- CaSnN2 in R-3m: DFT (PBEsol) (remark: doubtful: the gap is so narrow that the bands may be inverted) electron effective mass 0.22 m_0
- fcc copper, under uniaxial strain of +3% in the [111] direction: PET-OMat-S (machine-learned potential) volume 12.0 Å3/atom [measured: unstrained Cu (Fm-3m): volume 11.81 Å³/atom (diffraction)]
- beta-cadmium indium selenide in I-4: PET-OMAD-S (machine-learned potential) (remark: without LO-TO splitting) highest-frequency Γ mode without LO–TO splitting 214 cm⁻¹
- ScInYN3 in P3m1: DFT (PBEsol) elastic stiffness constant C33 344.2 GPa, elastic stiffness constant C44 88.27 GPa, Poisson's ratio (Hill) 0.261, polycrystalline longitudinal elastic wave velocity vl 7.145 km s⁻¹, polycrystalline transverse sound velocity 4.062 km s⁻¹, Debye temperature from elastic constants 577.3 K